First-principles data

compound & space group & case & functional & remark & result & measured \\
\hline
Pb3SnSe4 & I4/mmm & (100) surface, 6.1 Å film & r2SCAN & - & specific surface energy 0.13 J m⁻² & - \\
BeCd₃S₄ & #121 & (100) face, 5.6-Å-thick slab & r2SCAN & - & CBM depth below vacuum 5.13 eV & - \\
Cr₂MoVN₄ & #187 & - & PBEsol+DMFT & - & calculated E_g 0.00 eV & - \\
BaMn₂Bi₂ & #139 & (100) face, 6.8-Å-thick slab & r2SCAN & not the ground state & density of states N(E) averaged over approximately E_F ± 0.2 eV 0.373 states/eV per atom; maximum spin magnetic moment on a single atom 3.741 μ_B & - \\
HfZr4MoN6 & Pm & neutral Mo-on-Zr antisite (site 2 of 4), 24-atom cell & HLE17 & - & density of states N(E) averaged over approximately E_F ± 0.4 eV 0.480 states/eV per atom & - \\
AuSn₄Sb₂ & #12 & (100) face, 11.9-Å-thick slab & r2SCAN & doubtful & density of states N(E) averaged over approximately E_F ± 0.2 eV 0.394 states/eV per atom & - \\
Ag₃Cu & #194 & (10-10) face, 9.7-Å-thick slab & SG4 & - & calculated E_g 0.00 eV & - \\
MgCd₄Se₂Te₃ & #160 & - & PBEsol & - & bulk modulus K 44 GPa & - \\
La₈Sb₅Te & #82 & neutral vacancy on the La sublattice (V_La) (site 1 of 2), 28-atom simulation cell, with respect to the elemental phases & r2SCAN & - & energy of formation 1.52 eV & - \\
LaAuAgGe₂ & #119 & (100) face, 8.7-Å-thick slab & r2SCAN & - & E_vac − E_F 3.73 eV & - \\
RhCo & #164 & (10-10) face, 4.5-Å-thick slab & HSE06 & doubtful: the cells may be in different spin or electronic states, so their differences needn't come from the stated change & total magnetic moment per atom 1.69 μB per atom & - \\
LiAlO2 & R3m & - & MS-PBEl & - & volume 10.4 Å3/atom & LiAlO2 (P41212): volume 10.43 Å³/atom (345 K, diffraction) \\
FrCuF₃ & #140 & - & vdW-DF2 & - & Hill shear modulus 15.13 GPa; VRH Young's modulus 38.96 GPa; C11 43.40 GPa; C12 11.29 GPa; C13 23.52 GPa; C33 102.2 GPa & - \\
Mn₂Fe₃Pt₂Ni₃ & #99 & (110) face, 3.7-Å-thick slab & r2SCAN+rVV10 & not the ground state & E_vac − E_F 4.66 eV & - \\
FeNi5W2 & I4/mmm & - & MACE-MPA-0 (machine-learned potential) & - & E_form 0.05 eV atom⁻¹ & - \\
B2 RhIn & - & Rh-site Mn (Mn_Rh), 1 out of 16 & r2SCAN & - & a-axis length 3.199 Å; mean distance between the dopant and its 8 nearest neighbours 2.736 Å; relative change in volume per atom -0.477 % & - \\